Calculated properties

tetragonal LiAgCrO₄ (space group I4̄), +3.6% uniaxial strain along [001]; DFT-LDA; energy relative to the unstrained cell 1.134 meV/atom; uniaxial stress, positive in tension 0.806 GPa
tetragonal BaAl₄ (space group I4/mmm), -0.75% biaxial strain in the (001) plane; PET-OMAD-S (machine-learned potential) (remark: without LO-TO splitting); highest zone-center phonon frequency 324 cm-1
tetragonal AlGaTe₂ (space group P4/nmm), -1.5% biaxial strain in the (001) plane; HSE; volume 24 Å³/atom
orthorhombic CBr₂Se₄ (space group Pna2₁); GGA-PBEsol (remark: doubtful: it includes the strain energy of another functional's geometry); formation energy 0.1 eV/atom
Au2ZnGeS4 (space group Pmn21); mTASK (remark: doubtful); mean electron effective mass 0.63 m_e
Fe2AlS2 (space group I4/mmm), on the lattice of Fe2TlS2; HSE; density of states within about 0.2 eV of the Fermi level 0.202 states/eV per atom
tetragonal LaBi (space group P4/mmm), at 1.5 GPa; SCAN; density of states within about 0.2 eV of the Fermi level 0.387 states/eV per atom
orthorhombic SrNiPb₂ (space group Cmcm), at 4.5 GPa; TM; density of states within about 0.2 eV of the Fermi level 0.559 states/eV per atom
TiPdSi (space group P-62m); HSE; transverse speed of sound in a polycrystal 3.429 km/s; elastic Debye temperature 466.5 K
La2PbZrO6 (space group R3); HSE; density 6.826 g/cm³; mean distance to the nearest neighbour 2.198 Å; lattice constant a 6.020 Å; lattice constant c 15.63 Å; mean distance from the Zr site to its 6 nearest neighbours 2.122 Å
trigonal Ga₇AlTe₂Se₆ (space group P3m1), at 4 GPa; rev-vdW-DF2; calculated smallest direct gap 0.642 eV
monoclinic C₄F₁₂O₅Sb₂ (space group C2/c), at 3 GPa; vdW-DF3-opt1; volume 12 Å³/atom; vs experiment: C4F12O5Sb2 (C2/c) at ambient pressure: volume = 14.76 Å³/atom (diffraction)